As measured, BaMg(CO3)2 (R32) has a volume of 12.21 Å³/atom (diffraction). r2SCAN+rVV10 predicts that norsethite BaMg(CO3)2 (space group R-3c) has a volume of 12 Å³ per atom.

r²SCAN predicts that KAl2Ge2 (space group I4/mmm) has a volume of 25 Å³ per atom.